Computed values

compound & symmetry & functional & average volume per atom [A^3/atom] & experimental value \\
\hline
AuGaSe2 & Cc & r²SCAN+rVV10 & 24 & - \\
CaF2-type nickel disilicide & - & DFT-r2SCAN & 13 & volume = 13.17 Å³/atom (diffraction) \\
LiI & P63mc & r²SCAN+rVV10 & 32 & LiI (Fm-3m): volume = 27.00 Å³/atom (diffraction) \\
Mn5Co3 & P4/mmm & DFT-r2SCAN & 12 & - \\
half-Heusler LiAlGe & - & DFT-r2SCAN & 18 & volume = 17.81 Å³/atom (293 K, diffraction) \\
Ni3Rh13 & Amm2 & DFT-r2SCAN & 13 & - \\
SrCa4O5 & C2/m & r²SCANh & 14 & - \\
Ba2Ir3O8 & C2/m & DFT-r2SCAN & 15 & - \\
Ti2MoPb & P4/mmm & DFT-r2SCAN & 18 & - \\
Ca3LaNi2 & C2/m & DFT-r2SCAN & 29 & - \\
CaPd3P2 & C2/m & DFT-r2SCAN & 17 & - \\
hexagonal SrNiO3 & P63/mmc & r²SCAN+U & 12 & - \\